Calculated properties

Q: What does DD-RSH-CAM with spin-orbit coupling give for magnesium metagermanate (MgGeO₃) (space group C2/m, no. 12)?
A: The calculated band gap is 6.78 eV.
When MgGeO3 (Pbca) is measured, the optical gap is 5.68 eV (polycrystal, 295 K, diffuse reflectance).

Q: What does HSE give for magnesium indium selenide (MgIn₂Se₄) (space group I4̄, no. 82)?
A: The calculated band gap is 2.33 eV.